Computed values

Within WC, a (10-10) thin film of AlAs (thickness: approx. 14 Å) is found to have an E_vac − E_CBM of 3.94 eV.
A (11-20) slab of 4H-ZnS (P6_3mc, No. 186) (9.5 Å slab) was studied in HSE06@PBE, where its E_vac − E_CBM equals 3.16 eV. In experiments on ZnS (zincblende, F-43m), the electron affinity is 3.9 eV.
An atomically thin sheet of HfPt3S3Te2Se3 was studied in DFT (PBEsol) (remark: doubtful), where its E_vac − E_CBM equals 4.70 eV.
The (001) surface of ZrTiO4 (C2/m) (12.9 Å film) was studied in AM05, where its E_vac − E_CBM equals 4.95 eV.
An atomically thin sheet of BN (P-6m2, No. 187) (1L) was studied in DFT (LDA), where its E_vac − E_CBM equals 1.53 eV. Experiment gives BN (cubic, F-43m) an electron affinity of -0.3 eV.
Within DFT (PBEsol), a (010) slab of TiO2-II (Pbcn, No. 60) (8.4 Å slab) is found to have an E_vac − E_CBM of 4.52 eV. Experiment gives TiO2 (phase not stated) an electron affinity of 4.2 eV (approximate, solar cell photoanode).
A (010) slab of HfZrS4 (P2_1/c, No. 14) (12.5 Å slab) was studied in DFT (PBE), where its E_vac − E_CBM equals 5.44 eV.
A (100) slab of SnSi (Pmma, No. 51) (d_slab = 4.2 Å, hydrogen termination) was studied in DFT (PBE), where its E_vac − E_CBM equals 3.69 eV.
The (001) surface of NaSbO2 (C2/c) (8.7 Å film) was studied in DFT (r2SCAN), where its E_vac − E_CBM equals 2.57 eV.
A (100) slab of SnGeO4 (P-42_1m, No. 113) (4.6 Å slab) was studied in DFT (PBE), where its E_vac − E_CBM equals 5.82 eV.
A (010) slab of InGaAlP3 (Cm, No. 8) (6.0 Å slab) was studied in PBE0@PBE, where its E_vac − E_CBM equals 4.26 eV.
Within HSE06@PBE, an atomically thin sheet of 2H-WS2 (3-layer) is found to have an E_vac − E_CBM of 3.68 eV. Experimentally, WS2 (R3m) has an electron affinity of 3.62 eV (film, 1 layer, inverse photoemission with UPS).
A (001) slab of Ge2Si3 (C2/m, No. 12) (d_slab = 5.4 Å, hydrogen termination) was studied in HSE06@PBE, where its E_vac − E_CBM equals 2.75 eV.
A (11-20) slab of CdInAlO4 (R3m, No. 160) (6.7 Å slab) was studied in DFT (PBE), where its E_vac − E_CBM equals 4.82 eV.
Within WC, a (11-20) slab of In2NP (P3m1, No. 156) (3.9 Å slab) is found to have an E_vac − E_CBM of 3.67 eV.
A (001) film of GeO2 (about 7 Å thick) was studied in WC, where its E_vac − E_CBM equals 6.44 eV.